HgZnSSe (P63mc) was studied in SCAN, where its volume equals 24.1 Å³ per atom.

Within BEEF-vdW, CrRuFe₂ (P4/mmm) (uniaxial [110] strain of +2.4%) (remark: doubtful) is found to have a volume of 12.6 Å³ per atom.

Sc₃Ag₃Te₂Se₄ (C2/m) was studied in PET-OMat-S (machine-learned potential), where its volume equals 23.6 Å³ per atom.

Within PET-OMAD-S (machine-learned potential), scandium sesquiselenide (Fddd) (-1% (001) biaxial strain) is found to have a volume of 22.9 Å³ per atom.

Within r2SCAN+D3(BJ), gamma-magnesium orthogermanate is found to have a volume of 9.9 Å³ per atom. Measurements on it find a volume of 10.01 Å³/atom (diffraction).

Within DFT (PBEsol), ZnMgSe2 (Pmc21) is found to have a volume of 24.3 Å³ per atom.

C₆H₁₀F₆N₂Si (P2/c) was studied in PET-MAD-S 1.6+D3(BJ) (machine-learned potential), where its volume equals 9.1 Å³ per atom. Experimentally, it has a volume of 9.40 Å³/atom (100 K, diffraction).

MnNi₇ (I4/mmm) was studied in PET-OMat-S (machine-learned potential), where its volume equals 11.0 Å³ per atom.